Calculated properties

FeNi5Al2 [P4/mmm, no. 123] by r2SCAN meta-GGA => volume 11.2 Å³/atom
Sr16Ge7O28(CO4) [P1] by r2SCANh => volume 14.5 Å³/atom
Sc2Si3O9 [P63/mcm, no. 193] by r2SCAN meta-GGA => volume 12.0 Å³/atom
Sr2CaO3 [P-3m1], no spin by r2SCAN meta-GGA => volume 16.0 Å³/atom
orthorhombic lanthanum scandium oxide by r2SCAN+rVV10 => volume 13.2 Å³/atom; vs experiment: volume 13.31 Å³/atom (diffraction)
MgNi5As2 [Immm, no. 71] by DFT (PBEsol) => volume 13.0 Å³/atom
Hg3(AsO4)(BO3) [Pna21, no. 33] by r2SCAN meta-GGA => volume 14.1 Å³/atom
Mg7Zn16BiAs16 [C2/m, no. 12] by B3LYP => volume 20.6 Å³/atom
PrAsTe [Pnma, no. 62] by r2SCAN+rVV10 => volume 27.6 Å³/atom; vs experiment: volume 26.90 Å³/atom (153 K, diffraction)
CsBiZnTe3 [Cmcm, no. 63] by r2SCAN+rVV10 => volume 36.3 Å³/atom
Ba3Pd2Zn3 [Cmcm, no. 63] by r2SCAN meta-GGA => volume 27.6 Å³/atom
Sc23InAl40O96 [C222, no. 21] by r2SCAN meta-GGA => volume 9.9 Å³/atom
CdAl4As4S [R3m] by r2SCAN meta-GGA => volume 23.3 Å³/atom
Ti3InC2 [P63/mmc] by r2SCAN meta-GGA => volume 13.4 Å³/atom
As2TeSe6 [C2/m, no. 12] by r2SCAN+D4 => volume 24.4 Å³/atom
Ag4HgGa3(SO4)8 [C2/m, no. 12] by r2SCANh => volume 12.7 Å³/atom